Computed values

Task: estimate the r2SCAN+rVV10 result for the ScAlCO(10-10) surface (space group P63mc).
Answer: ionization potential (same functional as the slab calculation) 4.17 eV and E_vac − E_CBM with the slab's XC functional 2.68 eV

Task: estimate the PBEsol result for 29 nm of Si with 3×10¹⁹ cm⁻³ P on 3×10¹⁷ cm⁻³ Ga, after 0.028 s at 1250 °C.
Answer: sheet rho 880 Ω/sq and surface concentration of electrically active dopant 3.00 10¹⁹ cm⁻³

Task: estimate the r²SCAN result for HfSiAs (space group P4/nmm).
Answer: mass per unit volume 8.82 g/cm^3, cohesive energy Ec 5.38 eV atom⁻¹ and DOS at the Fermi level 0.301 per eV per atom

Task: estimate the r2SCAN result for a 0.2% compressively strained Ag(100)/NiO/NiO/NiO stack.
Answer: φ 3.80 eV, ordering energy 133 meV, film stress × thickness 4.62 N/m and work of separation (WoS) 0.984 J/m²

Task: estimate the r²SCAN result for Bi4V2O11 (space group Cm).
Answer: calculated bandgap 2.83 eV

In experiments on La3Al (Pm-3m), the density is 5.576 g/cm³ (cubic, X-ray density).
Task: estimate the r2SCAN+rVV10 result for La3Al (space group Pm-3m).
Answer: mass per unit volume 6.06 g/cm^3, decomposition energy (negative if stable) 38 meV per atom, cohesive energy Ec 4.33 eV atom⁻¹ and DOS at the Fermi level 1.41 per eV per atom

Q: What does r²SCAN give for Mg4PtO6 (space group C2/m)?
A: The mass per unit volume is 5.64 g/cm^3 and the cohesive energy Ec is 5.02 eV atom⁻¹.

Task: estimate the r²SCAN result for CeMn2Ge2 (space group I4/mmm).
Answer: enthalpy of formation -0.60 eV atom⁻¹

Task: estimate the r2SCAN result for beryllium-doped GaSe with a dopant concentration of 10^17.5 cm⁻³, grown at 600 °C and anion share 1.
Answer: log10 of the free hole concentration p in cm⁻³ 16.73, acceptor level measured from the valence-band edge 0.178 eV, decimal logarithm of the compensation charge density in cm⁻³ 12.23 and supersaturation (μ − μ_sat) 0.138 eV

Task: estimate the r²SCAN result for ThIrSn (space group P-62m).
Answer: atomic volume 22.7 Å³/atom

When Mg2SiO4 (orthorhombic, Pnma) is measured, the density is 3.21 g/cm³ (298 K).
Task: estimate the r²SCAN result for Mg2SiO4 (space group Fddd).
Answer: mass per unit volume 3.21 g/cm^3 and cohesive energy Ec 5.76 eV atom⁻¹

Task: estimate the r2SCAN+rVV10 result for LiTh4Sb2Te3 (space group R-3m).
Answer: atomic volume 31.1 Å³/atom

Q: What does r²SCAN give for NC|Si3|CH3 with 12×10¹² holes per cm²?
A: The Stark shift ΔEg is 3 meV, the applied gate voltage is -5.02 V and the capacitance-equivalent SiO₂ thickness is 1.72 nm.

Task: estimate the PBE result for Rh2BeH2 (space group I4/mmm).
Answer: enthalpy of formation -0.20 eV atom⁻¹

Q: What does r²SCAN give for La2TbAl6 (space group C2/m) (remark: 4f moments left out)?
A: The net magnetization is 0.00 Bohr magnetons per atom.

Measurements on the (110) surface of Nb (Im-3m) find a work function of 4.63 eV ((110) face).
Q: What does r2SCAN+rVV10 give for the Nb(110) surface?
A: The workfunction is 4.68 eV.

Q: What does PBE hop and exchange barriers with kinetic Monte Carlo give for Au on Pd(100) at −2% strain, at 320 K and 0.15 ML/s?
A: The fraction of atoms exchanged into the seed layer is 0.0 %.

Q: What does HSE06 give for RbSnTeCl (space group Pmn21)?
A: The atomic volume is 36.0 Å³/atom.

Task: estimate the r²SCAN result for Ba2BiNiO6 (space group Fm-3m).
Answer: atomic volume 13.6 Å³/atom

Q: What does evGW0 give for CaAl12Si4O27 (space group P-3)?
A: The calculated bandgap is 9.46 eV.

Task: estimate the r2SCAN+rVV10 result for MgPd2Tl (space group Fm-3m).
Answer: net magnetization 0.00 Bohr magnetons per atom

Task: estimate the r²SCAN result for CaGe (space group Pnma).
Answer: net magnetization 0.00 Bohr magnetons per atom

Task: estimate the r2SCAN+rVV10 result for ZnSbO2Cl (space group Cmcm).
Answer: atomic volume 21.2 Å³/atom

Task: estimate the r²SCAN result for Be3N2 (space group Ia-3).
Answer: net magnetization 0.00 Bohr magnetons per atom